Computed values

r²SCAN run on Heusler AlCo2Ti finished: formation energy per atom = -0.60 eV atom⁻¹; vs lab value: formation enthalpy = -220 kJ/mol (powder, 298 K, high-temperature direct synthesis calorimetry)